DFT results

Q: What does r2SCAN give for B1 HfC?
A: The electron-phonon coupling parameter is 0.189 and the mean free path of electrons at room temperature is 24.79 nm.

Task: estimate the PBE result for delafossite AgInO2 (R-3m) (at 8 GPa).
Answer: calculated E_g 0.2 eV
Experiment gives AgInO2 (3-layer polytype, R-3m) at ambient pressure a band gap of 2.05 eV (powder, diffuse reflectance).

Task: estimate the PBEsol result for alpha-CsCl (at 6 GPa).
Answer: compression modulus 47 GPa
As measured, CsCl (Pm-3m) at ambient pressure has a bulk modulus of 17.4 GPa (shock wave).

Task: estimate the PBE result for WTa2CN2 (P3m1, no. 156).
Answer: mean density of states in a window of roughly ±0.2 eV centred on E_F 0.107 states/eV per atom

Task: estimate the PBEsol result for ordered Nb0.5Ta0.5N (P-3m1, no. 164).
Answer: electrical resistivity at 300 K 17 μΩ·cm

Task: estimate the PBEsol result for chalcopyrite SnZnAs2 (I-42d, no. 122).
Answer: shear modulus (VRH average) 31.98 GPa, E_VRH 81.64 GPa, stiffness matrix element C11 88.37 GPa, stiffness matrix element C12 47.22 GPa, stiffness matrix element C13 46.55 GPa and stiffness matrix element C33 90.60 GPa
As measured, it has a Young's modulus of 97.7 GPa.

Task: estimate the AM05 result for wurtzite GaN (P63mc).
Answer: calculated E_g 2.0 eV
As measured, GaN (P63mc) has a band gap of 3.36 eV (bulk).

Q: What does SevenNet-0 (machine-learned potential) give for LiO3Br (R3m, no. 160)?
A: The stiffness matrix element C44 is 1.68 GPa and the polycrystalline Poisson's ratio ν (Hill average) is 0.359.

Q: What does PBE give for Ag3LiBr4 (Pm-3m, no. 221)?
A: The electron band mass is 0.21 m0.

Q: What does PBEsol give for KO3Br (R3m, no. 160) (+1.2% (0001) biaxial strain)?
A: The frequency of the lowest Γ-point optical mode (negative values denote imaginary frequencies) is 94.88 cm⁻¹.

Task: estimate the r2SCAN result for B1 YS ([110] axis strained uniaxially by +1%).
Answer: electrical resistivity at 300 K 26 μΩ·cm

Q: What does r2SCAN give for RuMoCu2 (P4/mmm, no. 123)?
A: The average volume per atom is 13 Å3/atom.

Q: What does PBEsol give for CuRhTi2 (P4mm, no. 99) (remark: without LO-TO splitting)?
A: The highest phonon wavenumber at q = 0 (without LO–TO splitting) is 295 cm⁻¹.

Q: What does PBEsol give for MgCN2 (R-3m) (remark: without LO-TO splitting)?
A: The highest phonon wavenumber at q = 0 (without LO–TO splitting) is 2146 cm⁻¹.

Task: estimate the PBE+D3(BJ) result for 2H-SnS2 (P-3m1, no. 164) (-2% (0001) biaxial strain).
Answer: compression modulus 40 GPa
When unstrained SnS2 (P-3m1) is measured, the bulk modulus is 27.9 GPa.

Q: What does r2SCAN give for MoSrSe4 (I4_1/a, no. 88)?
A: The crystal density is 4.597 g/cm3, the mean nearest-neighbour distance is 2.468 Å, the lattice constant a is 6.614 Å, the length of lattice vector c is 16.50 Å and the avg. 1NN shell distance (Se site) is 2.319 Å.

Task: estimate the LDA result for ScIn2N3 (P-3m1, no. 164) (remark: doubtful).
Answer: harmonic mean of the directional hole effective masses 0.419 m0

Task: estimate the PET-OMat-S (machine-learned potential) result for half-Heusler NiYSb ([001] axis strained uniaxially by +1.5%).
Answer: strain-induced change in total energy 2.532 meV per atom and uniaxial tensile stress (negative in compression) 2.511 GPa

Q: What does PBE give for antifluorite Rb2O?
A: The shear modulus (VRH average) is 7.71 GPa, the E_VRH is 20.79 GPa, the stiffness matrix element C11 is 55.38 GPa, the stiffness matrix element C12 is 6.53 GPa and the stiffness matrix element C44 is 2.62 GPa.

Task: estimate the PBEsol result for CuPt3 (P-6m2, no. 187) (cell parameters taken from Ru3Cu).
Answer: mean density of states in a window of roughly ±0.2 eV centred on E_F 1.185 states/eV per atom, Fermi-surface average of v_F 3.846 10⁵ m/s, ħω_p (directional average) 7.067 eV, unscreened plasma energy in the basal plane 7.752 eV, ħω_p,c 5.446 eV and direction-averaged resistivity scaling figure of merit (ρ_0λ) 5.285 10⁻¹⁶ Ω m²

Q: What does LDA give for AlB3N4 (P-4m2, no. 115) (-1.5% (100) biaxial strain)?
A: The calculated direct gap E_g,dir is 3.213 eV.

Q: What does LDA give for Li4H3I (Pm-3m, no. 221) (remark: doubtful: the cell and its end members may not have kept one structure)?
A: The energy of mixing ΔE_mix (reference states: LiH and LiI, both in space group Fm-3m) is 351.9 meV per atom.

Q: What does LDA give for cubic Mg2Ge?
A: The average volume per atom is 21 Å3/atom.

Q: What does PET-MAD-S 1.6 (machine-learned potential) give for Sc2InAlN4 (R3m)?
A: The shear modulus (VRH average) is 140.6 GPa, the E_VRH is 345.9 GPa, the stiffness matrix element C11 is 418.2 GPa, the stiffness matrix element C12 is 132.1 GPa, the stiffness matrix element C13 is 92.87 GPa and the stiffness matrix element C33 is 450.4 GPa.

Q: What does r2SCAN give for CrB-type NiB?
A: The mean density of states in a window of roughly ±0.2 eV centred on E_F is 0.269 states/eV per atom, the Fermi-surface average of v_F is 4.826 10⁵ m/s, the ħω_p (directional average) is 5.095 eV and the direction-averaged resistivity scaling figure of merit (ρ_0λ) is 10.81 10⁻¹⁶ Ω m².

Task: estimate the MACE-MPA-0 (machine-learned potential) result for ordered Hf0.5Zr0.5N (P4/mmm, no. 123).
Answer: frequency of the lowest Γ-point optical mode (negative values denote imaginary frequencies) 113.8 cm⁻¹

Q: What does optB88-vdW give for Li (Im-3m)?
A: The average volume per atom is 20 Å3/atom.
As measured, it has a volume of 21.63 Å³/atom (293 K, diffraction).

Task: estimate the PBEsol result for B2 YZn (Pm-3m).
Answer: lattice constant a 3.521 Å, crystal density 5.867 g/cm3, mean nearest-neighbour distance 3.050 Å, min. Y–1NN distance 3.050 Å and longest Y–neighbour distance in the first coordination sphere 3.050 Å
As measured, it has a = 3.577 Å (CsCl type, 298 K).

Task: estimate the HSE06 result for SiC (P3m1) (-1% uniaxial strain along [1-100]).
Answer: calculated E_g 1.4 eV
Measurements on unstrained SiC (21R) find a band gap of 2.85 eV (4 K, indirect, exciton energy gap (exciton binding energy not added)).

Q: What does PBEsol give for wurtzite AlN (-1% (0001) biaxial strain)?
A: The shear modulus (VRH average) is 121.3 GPa, the E_VRH is 305.9 GPa, the stiffness matrix element C11 is 398.2 GPa, the stiffness matrix element C12 is 150.3 GPa and the stiffness matrix element C13 is 108.9 GPa.
As measured, unstrained AlN (P63mc) has a shear modulus of 130 GPa, a Young's modulus of 320 GPa (ceramic), a C11 of 410 GPa and a C12 of 140 GPa. As measured, unstrained AlN (wurtzite, P63mc) has a C13 of 100 GPa (300 K).

Q: What does r2SCAN give for Ca2N (R-3m, no. 166)?
A: The mean density of states in a window of roughly ±0.2 eV centred on E_F is 0.264 states/eV per atom, the Fermi-surface average of v_F is 5.228 10⁵ m/s, the ħω_p (directional average) is 2.823 eV, the unscreened plasma energy in the basal plane is 3.400 eV, the ħω_p,c is 0.886 eV and the direction-averaged resistivity scaling figure of merit (ρ_0λ) is 32.39 10⁻¹⁶ Ω m².
When it is measured, the plasma energy is 2.78 eV (Drude-Lorentz fit to reflectivity).

Q: What does LDA give for cubic ZnS (+1.5% (001) biaxial strain)?
A: The calculated direct gap E_g,dir is 1.995 eV.
Measurements on unstrained ZnS (zincblende, F-43m) find a band gap of 3.8 eV (direct).